Within DFT (LDA), orthorhombic MnMoAs2 [Pmn21] (90° spin spiral) is found to have a calculated band gap of 0.0 eV.
Within DFT-HSE06, rhombohedral SnSiO4 [R3m] (remark: doubtful: the cells may differ in a second way, such as a distortion that only some of them made, so their differences needn't come from the stated change) is found to have a calculated band gap of 4.6 eV.
hexagonal UAgSi [P63/mmc] was studied in SCAN+rVV10, where its calculated band gap equals 0.0 eV.
monoclinic YLuH2O2S2 [Pm] was studied in r²SCAN0, where its calculated band gap equals 4.7 eV.
rhombohedral Zr2BiAs [R-3m] was studied in DFT-HSE06, where its calculated band gap equals 0.0 eV.
Within HSEsol, trigonal Cs3RbK2P2 [P3m1] is found to have a calculated band gap of 0.6 eV.
BeCu2GeSe4 [I-4] was studied in DFT-r2SCAN, where its calculated band gap equals 0.6 eV.
C8H10 [P21/c] (at 3 GPa) was studied in SCC-DFTB+LJ (tight binding), where its calculated band gap equals 5.0 eV.
When unstrained CuAlTe2 (I-42d) is measured, the band gap is 2.06 eV. Within GLLB-SC, chalcopyrite copper aluminum ditelluride (uniaxial strain ε = -1.5% along [001]) is found to have a calculated band gap of 2.4 eV.
In the lab, Li2ZnGeSe4 (monoclinic, Pc) shows a band gap of 1.86 eV. Within GW (G0W0@r²SCAN), orthorhombic Li2ZnGeSe4 [Pmn21] is found to have a calculated band gap of 2.9 eV.
rhombohedral Rb2KHg3Bi2 [R-3m] was studied in DFT-HSE06, where its calculated band gap equals 0.0 eV.
Within DFT-HSE06, rhombohedral Cd2InSbO6 [R3] is found to have a calculated band gap of 2.4 eV.
orthorhombic Mn3FeCo2Ni6 [Pmm2] was studied in DFT-HSE06, where its calculated band gap equals 0.0 eV.
Within PBE0, KNaCdSnS4 [I-4] (I-4 order with 33% unlike pairs) is found to have a calculated band gap of 1.9 eV.
Within TASK, monoclinic Cu2CdGeS2Se2 [C2] is found to have a calculated band gap of 0.9 eV.
monoclinic HfTa3C4 [C2/m] was studied in DFT-r2SCAN, where its calculated band gap equals 0.0 eV.